NbIr, slab model of the (101) surface, thickness: approx. 9 Å / MGGAC / work function: 4.71 eV
Li2NiO3 (C2/m), (010) surface, 12.6 Å film / HSE (remark: doubtful: differences from other cells or methods may come from unequal k-meshes, smearings or other settings) / ionization potential: 6.57 eV
MnPt3O8, neutral O vacancy (next to 1 Mn and 2 Pt) in a sheet, 36-atom cell / GGA-PBEsol (remark: not the ground state) / ionization potential: 6.95 eV
tetragonal ordered GaP₀.₁₂₅As₀.₈₇₅ (I4̄2m), Ga-site In (next to 3 As and 1 P), 1/16 substitution / HSE / substitution energy: 0.39 eV
EuPtSi (P213), neutral Pt-on-Eu antisite, 24-atom cell, from the pure elements / r²SCAN / defect formation energy: 2.70 eV
KBiS2 (P-3m1) / HSE / calculated band gap: 1.95 eV [experimental value: KBiS2 (R-3m): band gap 1.55 eV (powder, diffuse reflectance)]
rock-salt ScN (Fm3̄m), Sc-site Ta, 1/16 substitution / r²SCAN / lattice constant a: 4.494 Å / mean distance from the doped site to its 6 nearest neighbours: 2.162 Å / change in volume per atom: -1.034 %
ScAu2Al (Fm-3m), (110) surface, 4.6 Å film / GGA-PBEsol (remark: doubtful) / density of states within about 0.2 eV of the Fermi level: 0.520 states/eV per atom
Cs2Ca2H2Cl3F (Fmmm) / MS0 / energy of formation: -1.99 eV per atom
triclinic SiAsS (P1̄), atomically thin sheet, 2 monolayers / revTPSS / mean electron mass: 0.33 electron masses
trigonal LaYGa₂Al₂ (112̄0) (P3̄m1), film 4.3 angstroms in thickness / r²SCAN / density of states within about 0.2 eV of the Fermi level: 0.404 states/eV per atom
tetragonal InAl₂BN₄ (P4̄2m), neutral In-site vacancy, 32 atoms/cell / HSE / calculated widest gap near the Fermi level: 1.147 eV / calculated gap between filled and empty levels: 1.147 eV / net spin moment of the cell: 3 μB / largest spin moment on one atom: 0.489 μB